DFT results

Q: What does DD-r²SCANH give for chalcopyrite MgSiP2 ([001] axis strained uniaxially by -1.5%)?
A: The computed smallest direct gap is 2.060 eV.
In the lab, unstrained MgSiP2 (chalcopyrite, I-42d) shows a band gap of 2.34 eV (UV-vis-NIR transmittance).

Q: What does GGA-PBEsol give for ScYN2 (space group P4mm)?
A: The volume is 12.8 Å³/atom.